formula	symmetry	system	method	result	observed
hexagonal VW$_{3}$Se$_{8}$	P$\bar{6}$m2	-	rev-vdW-DF2	a-axis length 3.311 angstrom; unit-cell parameter c 26.04 angstrom; volumetric mass density 8.291 g/cc; mean NN distance 2.532 angstrom	-
monoclinic germanium tetrabromide	C2/c	pressurized to 8 GPa	HSE06+D3	a-axis length 11.20 angstrom; cell length b 4.970 angstrom; unit-cell parameter c 9.909 angstrom; volumetric mass density 5.277 g/cc; mean NN distance 2.249 angstrom; average Ge-site bond length (4 nearest neighbors) 2.249 angstrom	-
hexagonal Zn$_{3}$S$_{2}$Se	P6$_{3}$mc	pressurized to 2 GPa	DFT-PBEsol	a-axis length 3.814 angstrom; unit-cell parameter c 18.82 angstrom; volumetric mass density 4.751 g/cc; mean NN distance 2.320 angstrom; distance from sulfur to the closest atom in its first coordination shell 2.297 angstrom; maximum first-shell S–neighbour separation r$_{max}$ 2.323 angstrom	-
monoclinic CuFeHf$_{4}$P$_{2}$	Pm	+3% [001] uniaxial strain	DFT-r2SCAN	a-axis length 5.160 angstrom; cell length b 3.522 angstrom; unit-cell parameter c 7.663 angstrom; volumetric mass density 11.32 g/cc; mean NN distance 2.473 angstrom; distance from hafnium to the closest atom in its first coordination shell 2.582 angstrom	-
triclinic As$_{2}$SO$_{2}$	P1	-	HSE06+D3	a-axis length 9.997 angstrom; cell length b 4.466 angstrom; unit-cell parameter c 5.056 angstrom; volumetric mass density 3.492 g/cc; mean NN distance 1.887 angstrom	-
orthorhombic VNO$_{2}$F$_{6}$	Cmmm	pressurized to 0.5 GPa	HSE06+D3	a-axis length 6.923 angstrom; cell length b 6.721 angstrom; unit-cell parameter c 5.439 angstrom; volumetric mass density 2.768 g/cc; mean NN distance 1.577 angstrom; distance from nitrogen to the closest atom in its first coordination shell 1.121 angstrom	-
orthorhombic Ga$_{4}$PtIrSr$_{2}$	Amm2	(001) biaxial strain, ε = -1.5%	DFT-r2SCAN	a-axis length 7.273 angstrom; cell length b 4.097 angstrom; unit-cell parameter c 11.41 angstrom; volumetric mass density 8.219 g/cc; mean NN distance 2.684 angstrom; distance from iridium to the closest atom in its first coordination shell 2.534 angstrom	-
tetragonal TaSi$_{3}$C$_{2}$Ge$_{2}$	P$\bar{4}$m2	-	DFT-r2SCAN	a-axis length 3.063 angstrom; unit-cell parameter c 12.45 angstrom; volumetric mass density 6.179 g/cc; mean NN distance 2.109 angstrom	-
MgGeO3	P21/m	at 4 GPa	HSE06+D3	a-axis length 5.500 angstrom; cell length b 2.948 angstrom; unit-cell parameter c 7.089 angstrom; volumetric mass density 4.247 g/cc; mean NN distance 1.775 angstrom; distance from oxygen to the closest atom in its first coordination shell 1.707 angstrom	MgGeO3 (ilmenite, R-3) at ambient pressure: density 4.97 g/cm³
Sc3Zn4Si4	Immm	-1.2% uniaxial strain along [010]	DFT-r2SCAN	a-axis length 3.993 angstrom; cell length b 6.469 angstrom; unit-cell parameter c 13.79 angstrom; volumetric mass density 4.745 g/cc; mean NN distance 2.528 angstrom; distance from zinc to the closest atom in its first coordination shell 2.382 angstrom	-
hexagonal BiIn$_{2}$Ni$_{3}$	P6/mmm	-	DFT-r2SCAN	a-axis length 5.307 angstrom; unit-cell parameter c 4.350 angstrom; volumetric mass density 9.621 g/cc; mean NN distance 2.656 angstrom; distance from bismuth to the closest atom in its first coordination shell 2.654 angstrom; maximum first-shell Bi–neighbour separation r$_{max}$ 2.654 angstrom	-
4H-zinc sulfide	-	-3% [1$\bar{1}$00] uniaxial strain	DFT-HSE06	a-axis length 3.760 angstrom; unit-cell parameter c 12.58 angstrom; volumetric mass density 4.120 g/cc; mean NN distance 2.327 angstrom; distance from zinc to the closest atom in its first coordination shell 2.327 angstrom; maximum first-shell Zn–neighbour separation r$_{max}$ 2.345 angstrom	unstrained ZnS (4H, P63mc): a = 3.82, c = 12.48 Å; unstrained ZnS (phase not stated): density 4.04 g/cm³
orthorhombic AlCuAgNi	Pmmm	(001) biaxial strain, ε = +1%	DFT-r2SCAN	a-axis length 3.552 angstrom; cell length b 3.821 angstrom; unit-cell parameter c 3.908 angstrom; volumetric mass density 8.049 g/cc; mean NN distance 2.608 angstrom; distance from nickel to the closest atom in its first coordination shell 2.608 angstrom	-
monoclinic VPbO$_{3}$	P2$_{1}$/m	spin-unpolarized	DFT-r2SCAN	a-axis length 6.163 angstrom; cell length b 3.940 angstrom; unit-cell parameter c 6.261 angstrom; volumetric mass density 7.025 g/cc; mean NN distance 1.878 angstrom	-
monoclinic C$_{6}$H$_{4}$S$_{4}$	P2$_{1}$/c	pressurized to 4.5 GPa	r²SCAN+D3(BJ)	a-axis length 12.93 angstrom; cell length b 3.575 angstrom; unit-cell parameter c 17.10 angstrom; volumetric mass density 2.151 g/cc; mean NN distance 1.302 angstrom; distance from sulfur to the closest atom in its first coordination shell 1.728 angstrom	-
wurtzite gallium arsenide	-	-	DFT-HSE06	a-axis length 4.002 angstrom; unit-cell parameter c 6.593 angstrom; volumetric mass density 5.254 g/cc; mean NN distance 2.455 angstrom; distance from gallium to the closest atom in its first coordination shell 2.455 angstrom; maximum first-shell Ga–neighbour separation r$_{max}$ 2.467 angstrom	a = 3.989, c = 6.564 Å (powder); GaAs (zincblende, F-43m): density 5.32 g/cm³ (300 K)